{"formula": "otavite (cadmium(II) carbonate)", "sg": "R-3c", "case": "-0.75% biaxial strain in the (10-10) plane", "xc": "PBEsol", "calculated band gap Eg [eV]": 2.8}
{"formula": "FeMnCdPb", "sg": "P4mm", "case": "at 3 GPa", "xc": "WC", "calculated band gap Eg [eV]": 0.0}
{"formula": "ordered Si0.5Ge2.5N4", "sg": "Pm", "case": "-2% biaxial strain in the (010) plane", "xc": "HSE06@PBE", "calculated band gap Eg [eV]": 4.3}
{"formula": "ordered Mg0.25Zn0.75S", "sg": "Pm", "experiment": "Mg0.25Zn0.75S (alloy, P63mc): band gap 3.95 eV (film, 300 K, optical transmission)", "xc": "PBEsol", "calculated band gap Eg [eV]": 2.3}
{"formula": "BiAlO3", "sg": "R-3c", "xc": "PBE0", "calculated band gap Eg [eV]": 4.2}
{"formula": "indium iron oxide InFe3O6", "sg": "R3", "case": "+3% biaxial strain in the (0001) plane", "xc": "PBEsol", "calculated band gap Eg [eV]": 0.5}
{"formula": "HgI2-type zinc(II) chloride", "xc": "GW (G₀W₀@PBE)", "calculated band gap Eg [eV]": 6.1}
{"formula": "PbFI", "sg": "P4/nmm", "xc": "AM05", "calculated band gap Eg [eV]": 1.9}
{"formula": "SnSb2O6", "sg": "R3", "xc": "PBE", "calculated band gap Eg [eV]": 1.0}
{"formula": "high quartz (silicon(IV) oxide)", "case": "+1.5% biaxial strain in the (11-20) plane", "experiment": "unstrained SiO2 (quartz, P3121): band gap 9.0 eV (approximate)", "xc": "PBEsol", "calculated band gap Eg [eV]": 5.4}
{"formula": "hexagonal LiO", "sg": "P63/mmc", "case": "+1.5% biaxial strain in the (0001) plane", "experiment": "unstrained LiO (P63/mmc): optical gap 3.0 eV (powder, 295 K, UV/Vis diffuse reflectance)", "xc": "PBE0@PBE", "calculated band gap Eg [eV]": 5.2}
{"formula": "ZrSiO4", "sg": "F-43m", "experiment": "ZrSiO4 (body-centred tetragonal, I41/amd): band gap 6.5 eV (approximate)", "xc": "PBE0@PBE", "calculated band gap Eg [eV]": 7.2}
{"formula": "1T-titanium(IV) selenide", "sg": "P-3m1", "case": "-1.5% biaxial strain in the (0001) plane", "experiment": "unstrained TiSe2 (1T, normal state (1x1x1), P-3m1): band gap 0.07 eV (300 K, earlier equilibrium experiments)", "xc": "PBE+D2", "calculated band gap Eg [eV]": 0.0}
{"formula": "ordered MnSe0.5Te0.5", "sg": "P-6m2", "case": "-1.2% uniaxial strain along [0001]", "experiment": "MnSe0.5Te0.5 (alloy, P63mc): band gap 2.7 eV (film, UV-visible optical transmission)", "xc": "AM05", "calculated band gap Eg [eV]": 0.0}
{"formula": "manganese cobalt nitride Mn2Co2N", "sg": "Cmmm", "case": "+1% uniaxial strain along [100]", "xc": "PBE", "calculated band gap Eg [eV]": 0.0}
{"formula": "ordered Sn0.5Si0.5O2", "sg": "Cmmm", "case": "-4.5% biaxial strain in the (100) plane", "xc": "HSE06@PBE", "calculated band gap Eg [eV]": 4.8}
{"formula": "intermetallic La2Au4AgGa", "sg": "R-3m", "xc": "PW91", "calculated band gap Eg [eV]": 0.0}
{"formula": "WMoSe6", "sg": "Pmma", "xc": "HSE06", "calculated band gap Eg [eV]": 0.0}
{"formula": "KTaO3 (potassium tantalum oxide)", "sg": "Pm-3m", "experiment": "band gap 3.65 eV (cubic perovskite, 77 K, second of two analyses of same data, Faraday effect)", "xc": "HSE06@PBE", "calculated band gap Eg [eV]": 3.9}
{"formula": "ordered Mo0.75W0.25Se2", "sg": "Pmm2", "case": "+1.5% biaxial strain in the (010) plane, other dimensions held", "xc": "PBE0", "calculated band gap Eg [eV]": 1.9}
{"formula": "rhombohedral bismuth iron oxide", "sg": "R3c", "xc": "r²SCAN", "calculated band gap Eg [eV]": 1.8}
{"formula": "ordered Ga0.5Al0.5P0.75As0.25", "sg": "Pm", "xc": "PBEsol+D3(BJ)", "calculated band gap Eg [eV]": 1.2}
{"formula": "ordered In0.5Ga0.5S0.5Se0.5", "sg": "R3m", "xc": "r2SCAN+D3(BJ)", "calculated band gap Eg [eV]": 1.1}
{"formula": "SiGe", "sg": "P63/mmc", "experiment": "Si0.5Ge0.5 (alloy, amorphous): optical gap 1.45 eV (film, hydrogenated a-Si,Ge:H, about 50 at.% Ge, glow discharge, Tauc plot)", "xc": "PBEsol", "calculated band gap Eg [eV]": 0.3}
{"formula": "GeTiO4", "sg": "F-43m", "xc": "HSE06", "calculated band gap Eg [eV]": 6.1}
{"formula": "CaYGaO4", "sg": "I4mm", "xc": "r²SCAN", "calculated band gap Eg [eV]": 4.3}
{"formula": "ZnIn2S4 (indium zinc sulfide)", "case": "2D sheet, -1.2% biaxial strain in its plane", "xc": "PBEsol", "calculated band gap Eg [eV]": 0.0}
{"formula": "M-YTaO4", "sg": "C2/c", "experiment": "optical gap 5.0 eV (single crystal, absorption edge from Tauc plots of polarized transmittance)", "xc": "PBE0@PBE", "calculated band gap Eg [eV]": 6.7}
{"formula": "Ge2SnMgO4", "sg": "P4mm", "xc": "rVV10", "calculated band gap Eg [eV]": 1.3}
{"formula": "Ge2VSbTe5", "sg": "P3m1", "case": "-2.25% biaxial strain in the (0001) plane", "xc": "HSE06", "remark": "doubtful: the run may have ended in a false, metastable or unconverged electronic or spin state", "calculated band gap Eg [eV]": 0.0}
{"formula": "In4Cl3Br", "sg": "P4/mmm", "xc": "TPSS", "calculated band gap Eg [eV]": 0.8}
{"formula": "intermetallic Y2RhZn", "sg": "P4/mmm", "case": "+3% biaxial strain in the (001) plane", "xc": "r²SCAN", "calculated band gap Eg [eV]": 0.0}